DFT results

ferroelectric LiTaO3, on the r2SCAN structure by HISS => theoretical smallest direct gap 6.29 eV; vs observed: smallest direct gap = 4.9 eV (298 K)
Ti3O5(OH)2 [C2/m], on the r2SCAN+rVV10 structure by r2SCANh => theoretical smallest direct gap 4.49 eV; vs observed: Ti3O5(OH)2 (layered trititanate, C2/m): band gap = 3.65 eV (nanostructure, UV-vis diffuse reflectance)
vacancy-ordered double perovskite Cs2TeI6, on the r2SCAN+rVV10 structure by DD-RSH-CAM with spin-orbit coupling => theoretical smallest direct gap 2.39 eV
rutile-type MnF2, on the r2SCAN+U structure by G₀W₀@r2SCAN => theoretical smallest direct gap 6.10 eV; vs observed: band gap = 9.0 eV (rutile)